Computed values

At the HSE06 level, Sr6GaN5 in P6_3/mcm shows an atomic volume of 20.8 Å³/atom. Measurements on it find a volume of 20.85 Å³/atom (173 K, diffraction).
At the r2SCAN+rVV10 level, LiCu3S2 in C2/m shows an atomic volume of 15.3 Å³/atom.
According to PBE, silicon nitride imide in Cmc2_1 has a magnetic moment of 0.00 Bohr magnetons per atom.
According to r2SCAN+U, MnV2O7 in P-1 has a formation energy per atom of -2.12 eV atom⁻¹.
According to r2SCAN+rVV10, CsMnF4 in P4/n has a shear modulus G of 22 GPa and an E of 56 GPa.
According to r²SCAN, Y3Ni2 in C2/m has a magnetic moment of 0.07 Bohr magnetons per atom.
According to PBE, K2NiPdF6 in I4/m has a maximum magnetic moment on an individual atom of 1.39 μ_B and a volume magnetization μ0M of 0.00 T.
According to r²SCAN, ordered Sr0.5Ca1.5Sn in I-42d has an atomic volume of 37.5 Å³/atom.
According to r2SCAN+rVV10, Li2MnN2 in Ibam has an atomic volume of 9.9 Å³/atom.
At the r²SCAN level, ZrNi2ZnBi2 in P-4m2 shows a magnetic moment of 0.00 Bohr magnetons per atom.
At the PBE level, CdAuI3 in Fddd shows a magnetic moment of 0.00 Bohr magnetons per atom.
At the r²SCAN level, cesium hexafluoroniobate(V) in R-3 shows a magnetic moment of 0.00 Bohr magnetons per atom.
At the r2SCAN+rVV10 level, Dy3InC in Pm-3m shows an atomic volume of 23.4 Å³/atom.
At the r²SCAN level, Sr2ZnAs2 in Ibam shows a magnetic moment of 0.00 Bohr magnetons per atom.
At the r²SCAN level, VReTcP in I-4 shows an atomic volume of 13.3 Å³/atom.
At the r²SCAN level, SrSb in R-3m shows an atomic volume of 37.3 Å³/atom.
At the r²SCAN level, GdTi2B6 in P6/mmm shows a maximum magnetic moment on an individual atom of 7.06 μ_B, a volume magnetization μ0M of 0.97 T, a magnitude of the spin polarisation of the Fermi-level density of states of 14 % and a FM stabilisation energy against the most favourable competing order of 1 meV per magnetic atom.
At the GW (G0W0@HSE06) level, CsSrAs in P4/nmm (start: HSE06) shows a theoretical E_gap of 2.31 eV.
According to r²SCAN, TiNbMn2Ga in I4mm (remark: the magnetic order is undecided) has a magnetic moment of 0.52 Bohr magnetons per atom.
At the PBEsol level, Ta2Nb3VN3 in Cm shows a mass density of 10.66 g cm⁻³ and a DOS at the Fermi level of 0.42 per eV per atom.
At the r2SCAN+rVV10 level, Li3(TeO3)(OH) in P-3m1 shows a magnetic moment of 0.00 Bohr magnetons per atom.
According to r2SCAN+U, Na5Cr3F14 in P21/c (remark: the magnetic order is undecided) has a magnetic moment of 0.00 Bohr magnetons per atom. In experiments on Na5Cr3F14 (chiolite type), the saturation moment per atom is 0.135 μB.
According to r2SCAN+rVV10, zinc carbodiimide in R-3m has a shear modulus G of 31 GPa and an E of 86 GPa.
At the r²SCAN level, ilmenite-type sodium metabismuthate shows a mass density of 6.49 g cm⁻³, a formation energy with respect to competing phases of -20 meV per atom and a cohesive energy of the solid of 3.65 eV atom⁻¹. When it is measured, the density is 6.5 g/cm³ (given as relative density).